Simulation summary

At the DFT-HSE06 level, boron oxide-II shows a HSE06 bulk modulus of 179 GPa, a shear modulus (HSE06) of 174 GPa and a Young's modulus calculated with HSE06 of 395 GPa. In experiments on B2O3 (Cmc21), the bulk modulus is 169 GPa (powder, synchrotron X-ray diffraction in a diamond anvil cell). In experiments on B2O3 (amorphous), the shear modulus is 6.8 GPa (glass, listed for glass transition range) and the Young's modulus is 17.4 GPa (293 K). At the r2SCAN+rVV10 level, orthorhombic Rb2K4S3 [Amm2] shows a density of 2.53 g/cc, an energy relative to competing phases of 10 meV/atom and a cohesive energy (E_coh) of 2.88 eV/atom. At the DFT-r2SCAN level, Li2SrCaP2 [P-3m1] shows a cell volume per atom of 20.6 Å³ per atom. According to r2SCAN+rVV10, Rb4RaAs2 [Pnma] has a calculated smallest direct band-gap energy Eg,dir of 0.48 eV. According to DFT-PBE, orthorhombic EuMg2Pd [Cmcm] has an E_form of -0.50 eV/atom. At the DFT-PBE level, orthorhombic Na2GeO3 (sodium germanate) [Cmc21] shows a calculated bandgap energy of 2.98 eV. At the r2SCAN+rVV10 level, rhombohedral CsK2Au3Bi2 [R-3m] shows a B0 of 23 GPa. At the DFT-PBE level, orthorhombic Ti2VSi6 [C222] shows a net spin moment of 0.00 Bohr magnetons per atom. At the DFT-PBE level, cubic Zr6FeSb [Fm-3m] shows a cell volume per atom of 21.1 Å³ per atom. At the DFT-PBE level, tetragonal Na3BeICl4 [P4/nmm] shows an E_form of -1.59 eV/atom. At the DFT-r2SCAN level, Pb2MgCdO6 [R3] shows a net spin moment of 0.00 Bohr magnetons per atom. According to DFT-r2SCAN, K3RuO4 [P-1] has a cell volume per atom of 17.1 Å³ per atom. According to r2SCAN+rVV10, orthorhombic K4PdSe4S [Pmm2] has an E_form of -0.98 eV/atom. At the DFT-r2SCAN level, orthorhombic Na2CrMnAs2 [Pccm] shows an E_form of -0.55 eV/atom. At the DFT-r2SCAN level, orthorhombic FePtCu [Imm2] shows a calculated bandgap energy of 0.00 eV. At the DFT-r2SCAN level, orthorhombic GaCr2TaO8 [Cmmm] shows a net spin moment of 0.33 Bohr magnetons per atom. According to DFT-r2SCAN, trigonal ordered Ba0.5Ca0.5AuGe [P-3m1] (nonmagnetic calculation) has an E_form of -0.72 eV/atom. At the DFT-PBE level, Ag2O [P-3m1] shows a density of 8.72 g/cc, an energy relative to competing phases of 151 meV/atom, a cohesive energy (E_coh) of 2.66 eV/atom and a total DOS at the Fermi energy of 0.76 per eV per atom. Measurements on Ag2O (Pn-3m) find a cohesive energy of 2.92 eV per atom (heats of formation). Measurements on Ag2O (cubic, Pn-3m) find a density of 7.14 g/cm³ (289.65 K). According to DFT-HSE06, tetragonal CaPbF4 [I41/amd] has a calculated smallest direct band-gap energy Eg,dir of 6.30 eV. According to DFT-r2SCAN, trigonal LiCu2S2 [P3m1] has a cell volume per atom of 15.5 Å³ per atom. According to r2SCAN+U, triclinic Na4Fe5O10 [P1] (remark: the magnetic order is undecided) has a net spin moment of 0.00 Bohr magnetons per atom. According to DFT-HSE06, Cs2AgP [Cmcm] has a calculated smallest direct band-gap energy Eg,dir of 1.61 eV, a density of 4.71 g/cc and an energy relative to competing phases of -19 meV/atom. At the DFT-r2SCAN level, monoclinic ScHf4N5 [C2/m] shows a net spin moment of 0.00 Bohr magnetons per atom. According to DFT-r2SCAN, monoclinic V2O3H(OH)2 [C2/m] has a net spin moment of 0.30 Bohr magnetons per atom. According to DFT-PBE, tetragonal Mn3O4 (manganese(II,III) oxide) [I41/a] has a density of 4.89 g/cc, an energy relative to competing phases of 19 meV/atom and a cohesive energy (E_coh) of 5.05 eV/atom. Measurements on Mn3O4 (I41/amd) find a density of 4.86 g/cm³ (298 K) and a cohesive energy of 3226.6 kJ/mol (298 K). According to r2SCAN+rVV10, CsPbBiBr6 [Pc] has a cell volume per atom of 35.4 Å³ per atom. According to DFT-r2SCAN, hollandite-type manganese dioxide has a density of 4.32 g/cc, an energy relative to competing phases of 15 meV/atom and a cohesive energy (E_coh) of 4.96 eV/atom. In experiments on MnO2 (I4/m), the density is 4.21 g/cm³ (α). In experiments on MnO2 (phase not stated), the cohesive energy is 1299.1 kJ/mol (298.15 K, atomisation enthalpy at 298 K). According to r2SCAN+D4, AsCl5 [R-3m] has a cell volume per atom of 30.3 Å³ per atom. At the DFT-HSE06 level, KLaTi2O6 [I-42m] shows a calculated bandgap energy of 3.43 eV. According to r2SCAN+U, Al2V3Mo7O18 [P1] has a max. atomic moment of 1.65 Bohr magnetons, a saturation magnetization of 0.11 T and an energy by which FM order is favored over the best competing order of -207 meV per magnetic atom. According to DFT-r2SCAN, monoclinic LiZn2BO4 [Pc] has a cell volume per atom of 9.3 Å³ per atom. At the DFT-r2SCAN level, rhombohedral Hf2Ni3Be14 [R3m] shows an E_form of -0.34 eV/atom.